Calculated properties

formula; symmetry; case; functional; remark; result; measured
Hf1 Si4 Ti2 Zr1; No. 6; ε_biax = +2% in the (010) plane; PBEsol; -; "density of states within about 0.2 eV of the Fermi level 0.325 states/eV per atom; energy relative to the unstrained cell 10.51 meV/atom; mean in-plane stress, positive in tension 5.198 GPa"; -
BaMnO3; P63mc; -; MACE-MPA-0+D3(BJ) (machine-learned potential); -; volume 14.2 Å³ per atom; BaMnO3 (P63/mmc): volume 13.54 Å³/atom (diffraction)
Bi1 In1 Sb4 Se6 Te3; -; two-dimensional crystal, in-plane ε_xx = ε_yy = +4.8%; RPBE; -; calculated smallest direct gap 0.907 eV; -
WC2; P6222; -; PBEsol; -; formation energy 1.16 eV per atom; -
Rb3Sb; Fm-3m; at 2 GPa; PBE+D3; without LO-TO splitting; highest zone-center phonon frequency 97 cm⁻¹; -
Ba3 O9 Ti2 Zr1; No. 35; under 5 GPa pressure; PW91; -; volume 13.5 Å³ per atom; -
alpha-quartz silica; No. 154; under 4 GPa pressure; PBE; -; mean electron effective mass 0.48 electron masses; SiO2 (amorphous): electron mass 0.5 m_e (film, tunnelling effective mass, thermally grown thin oxide, Fowler-Nordheim tunnelling)
Ge1 Si3 Ta1 Ti3; No. 25; ε_biax = +2.4% in the (001) plane; PBEsol; -; "density of states within about 0.2 eV of the Fermi level 0.615 states/eV per atom; energy relative to the unstrained cell 7.778 meV/atom; mean in-plane stress, positive in tension 3.505 GPa"; -
BaPbN2C2S2Cl2; Pm; -1.6% uniaxial strain along [010]; HSE06@PBE; -; calculated band gap 3.82 eV; -
Pt3 Si4 Zr1; No. 6; ε_biax = -3% in the (001) plane; PBEsol; -; volume 15.6 Å³ per atom; -
Se1 Te2 Zn3; No. 21; -; PBE; -; volume 24.7 Å³ per atom; -
Cr1 Si4 W1; No. 65; ε_biax = +0.8% in the (001) plane; r2SCAN; -; density of states within about 0.2 eV of the Fermi level 0.076 states/eV per atom; -